Computed values

formula  symmetry  case  functional  remark  result  expt.
LaHAt2  P6_3/mmc, no. 194  -  rVV10  -  lowest optical phonon at the zone centre (negative if imaginary) 14.90 cm⁻¹  -
WCaBa2O6  I4/m, no. 87  -  DFT-LDA  -  volume 14.2 Å³ per atom  volume = 14.76 Å³/atom (diffraction)
Au2AgSn3In2  P-4m2  -  HSE  -  calculated band gap 0.00 eV  -
HfFe5  F-43m  at 7.5 GPa  r2SCAN+SOC  -  net moment 1.94 μB per atom  -
B1 BaSe  -  -  GGA-PBEsol  -  longitudinal speed of sound in a polycrystal 3.720 km/s; transverse speed of sound in a polycrystal 2.111 km/s; elastic Debye temperature 213.3 K  -
trigonal silver dicyanamide (AgC2N3)  -  +3% strain along [1-100], no Poisson relaxation  GGA-PBEsol  without LO-TO splitting  top optical phonon 2374 cm⁻¹  -
WSi2C3  Imm2, no. 44  +1.5% strain along [001], no Poisson relaxation  r²SCAN  -  mean distance to the nearest neighbour 1.912 Å; shortest distance from Si to its first shell of neighbours 1.884 Å; longest distance from Si to its first shell of neighbours 1.913 Å  -
VTaCSe2  P3m1, no. 156  -  HSE06+D3(BJ)  -  density of states within about 0.2 eV of the Fermi level 0.165 states/eV per atom; shear modulus (Hill average) 78.29 GPa; Young's modulus (Hill average) 185.4 GPa; elastic constant C11 311.8 GPa; elastic constant C12 54.90 GPa; elastic constant C13 28.21 GPa  -
NaBe4As3  R-3m  -  HSE  -  calculated smallest direct gap 2.324 eV  -
Ba3SeTe2  P-3m1, no. 164  -  GGA-PBEsol  -  volume 39.6 Å³ per atom  -
Ga3LuSiGe3O14  C2/m, no. 12  -  SevenNet-0 (machine-learned potential)  -  shear modulus (Hill average) 59.98 GPa; Young's modulus (Hill average) 162.9 GPa; highest zone-centre vibration of the computed cell 880.9 cm⁻¹; Poisson's ratio (Hill average) 0.358; longitudinal speed of sound in a polycrystal 6.512 km/s; transverse speed of sound in a polycrystal 3.059 km/s  -
ordered Hg0.5Cd0.5S  Cm, no. 8  -  r²SCAN  -  lowest optical phonon at the zone centre (negative if imaginary) 22.05 cm⁻¹  -